{"compound": "cubic TiWMn4", "space_group": "F-43m, No. 216", "method": "r2SCAN+rVV10", "density of states N(E) averaged over approximately E_F ± 0.2 eV [states/eV per atom]": 1.426}
{"compound": "tetragonal Cu8Ga", "space_group": "I4/mmm, No. 139", "method": "GGA-PBEsol", "bulk elastic modulus [GPa]": 161}
{"compound": "orthorhombic InGaS3", "space_group": "Cmc21, No. 36", "expt.": "InGaS3 (P61): band gap = 2.73 eV (imaging spectroscopic ellipsometry)", "method": "HSE12", "theoretical energy gap [eV]": 3.14}
{"compound": "tetragonal TaMoRh2", "space_group": "P4/mmm, No. 123", "system": "at 5 GPa", "method": "r²SCAN", "ΔV/V_0 [%]": -1.753}
{"compound": "orthorhombic TaS2", "space_group": "Fmm2, No. 42", "system": "started as Fmm2", "expt.": "TaS2 (P63/mmc): volume = 19.18 Å³/atom (diffraction)", "method": "rVV10", "average volume per atom [Å^3/atom]": 20.3}
{"compound": "CaMg2CrSe4", "space_group": "Fmmm", "method": "r²SCAN", "remark": "not the ground state", "ΔE_f [eV/atom]": -1.41}
{"compound": "tetragonal KRb3Li4Te4", "space_group": "I4mm, No. 107", "system": "-1% biaxial strain in the (001) plane", "method": "WC", "effective mass of electrons [mₑ]": 0.23}
{"compound": "monoclinic Sc2In2P3F3", "space_group": "C2, No. 5", "system": "+3% uniaxial strain along [010], other dimensions held", "method": "GGA-PBEsol", "m_h* (harmonic average over directions) [mₑ]": 1.169, "strain energy [meV/atom]": 3.621, "axial stress under uniaxial loading (tensile positive) [GPa]": 2.181}
{"compound": "rhombohedral PdAu", "space_group": "R-3m, No. 166", "system": "+3% biaxial strain in the (11-20) plane", "method": "PET-OMAD-S (machine-learned potential)", "strain energy [meV/atom]": 20.10, "half-trace of the in-plane stress tensor (compression negative) [GPa]": 6.909}
{"compound": "trigonal Sn2PtS3Se3", "space_group": "P3m1, No. 156", "system": "+1% uniaxial strain along [1-100]", "method": "MACE-MPA-0+D3(BJ) (machine-learned potential)", "average volume per atom [Å^3/atom]": 22.7}
{"compound": "Y2Cr2C3", "space_group": "C2/m", "system": "-2% biaxial strain in the (001) plane", "method": "r²SCAN", "density of states N(E) averaged over approximately E_F ± 0.2 eV [states/eV per atom]": 0.581, "strain energy [meV/atom]": 9.435, "half-trace of the in-plane stress tensor (compression negative) [GPa]": -5.828}
{"compound": "orthorhombic Ca2CdZnSe4", "space_group": "Fmm2, No. 42", "method": "r²SCAN", "theoretical energy gap [eV]": 2.03}
{"compound": "monoclinic Y2C3N6", "space_group": "C2/m, No. 12", "method": "vdW-DF", "remark": "doubtful: it includes the strain energy of another functional's geometry", "ΔE_f [eV/atom]": -0.99}
{"compound": "tetragonal Y5NiSe4", "space_group": "I4/m, No. 87", "method": "GGA-PBEsol", "remark": "without LO-TO splitting", "highest optical phonon frequency at Γ [1/cm]": 206}
{"compound": "monoclinic MnCo4Pt", "space_group": "P2/m, No. 10", "system": "+1.5% uniaxial strain along [100]", "method": "GGA-PBEsol", "a [Å]": 4.445, "b [Å]": 2.564, "c lattice constant [Å]": 6.177, "density [g/cm^3]": 11.46, "nearest-neighbor distance averaged over all atoms [Å]": 2.455, "min. Co–1NN distance [Å]": 2.395}
{"compound": "InGaAl5Sb7", "space_group": "R3m", "method": "HSE", "ΔE_f [eV/atom]": -0.27}
{"compound": "orthorhombic RhPtCuAl3", "space_group": "Pmm2, No. 25", "method": "r²SCAN", "average volume per atom [Å^3/atom]": 16.5}
{"compound": "orthorhombic Cu2InBSe4", "space_group": "Aem2, No. 39", "method": "GGA-PBEsol", "remark": "doubtful: it relaxed to a cell whose proportions differ from the given one's by over 8%", "ΔE_f [eV/atom]": -0.22}
{"compound": "Ca3MgMo4O16", "space_group": "C2", "method": "r²SCAN", "a [Å]": 10.07, "b [Å]": 11.51, "c lattice constant [Å]": 6.998, "density [g/cm^3]": 4.401, "nearest-neighbor distance averaged over all atoms [Å]": 1.885, "lattice parameter β (conventional cell) [degrees]": 133.1}
{"compound": "monoclinic Ge2BiSbSe6", "space_group": "Cm, No. 8", "method": "PET-MAD-S 1.6 (machine-learned potential)", "shear modulus (VRH average) [GPa]": 15.87, "VRH Young's modulus [GPa]": 41.99, "polycrystalline Poisson's ratio ν (Hill average)": 0.323, "v_L (polycrystal) [km s⁻¹]": 3.129, "transverse acoustic velocity v_T in polycrystalline form [km s⁻¹]": 1.600, "Debye temperature from elastic wave velocities [K]": 181.4}
{"compound": "WRu3CoSi5", "space_group": "P4mm", "method": "GGA-PBEsol", "density of states N(E) averaged over approximately E_F ± 0.2 eV [states/eV per atom]": 0.476, "shear modulus (VRH average) [GPa]": 84.98, "VRH Young's modulus [GPa]": 229.7, "stiffness matrix element C11 [GPa]": 402.5, "stiffness matrix element C12 [GPa]": 195.0, "stiffness matrix element C13 [GPa]": 170.5}
{"compound": "triclinic C14H4Te12", "space_group": "P-1, No. 2", "method": "HSE06+D3", "a [Å]": 7.031, "b [Å]": 6.950, "c lattice constant [Å]": 14.12, "density [g/cm^3]": 4.319, "nearest-neighbor distance averaged over all atoms [Å]": 1.571, "min. Te–1NN distance [Å]": 2.087}
{"compound": "trigonal V3Se2Te4", "space_group": "P3m1, No. 156", "method": "r2SCAN+D3(BJ)", "density [g/cm^3]": 6.172, "nearest-neighbor distance averaged over all atoms [Å]": 2.636, "a [Å]": 3.513, "c lattice constant [Å]": 20.67, "mean distance between the vanadium site and the 6 closest atoms [Å]": 2.637}
{"compound": "SmAlH6", "space_group": "R-3m", "method": "GGA-PBEsol", "ΔE_f [eV/atom]": -0.30}
{"compound": "monoclinic ZrSn2PtSe8", "space_group": "P2/m, No. 10", "system": "at 3 GPa", "method": "r2SCAN+D3(BJ)", "theoretical energy gap [eV]": 0.20}
{"compound": "triclinic C30H36Br2N2S4", "space_group": "P-1, No. 2", "method": "rVV10", "ΔE_f [eV/atom]": -0.12}
{"compound": "trigonal Ga4Al4Se7S", "space_group": "P3m1, No. 156", "system": "+1.5% biaxial strain in the (0001) plane", "method": "HISS", "theoretical energy gap [eV]": 2.00}
{"compound": "K5AuBi2", "space_group": "R-3m", "method": "r²SCAN", "stiffness matrix element C33 [GPa]": 41.83, "stiffness matrix element C44 [GPa]": 1.43, "polycrystalline Poisson's ratio ν (Hill average)": 0.355}
{"compound": "C14H16Cl2N2O6", "space_group": "P-1", "system": "at 1 GPa", "method": "r2SCAN+D3(BJ)", "theoretical smallest direct gap [eV]": 1.634}
{"compound": "rhombohedral CuInSi2O6", "space_group": "R3, No. 146", "system": "-0.5% biaxial strain in the (0001) plane", "method": "GGA-PBEsol", "average volume per atom [Å^3/atom]": 9.7}
{"compound": "rhombohedral NiMn2TiO6", "space_group": "R3, No. 146", "method": "GGA-PBEsol", "lowest optical phonon frequency at Γ (imaginary shown as negative) [1/cm]": 174.6}
{"compound": "trigonal CaCdZn2O4", "space_group": "P3m1, No. 156", "method": "r²SCAN", "effective mass of electrons [mₑ]": 0.28}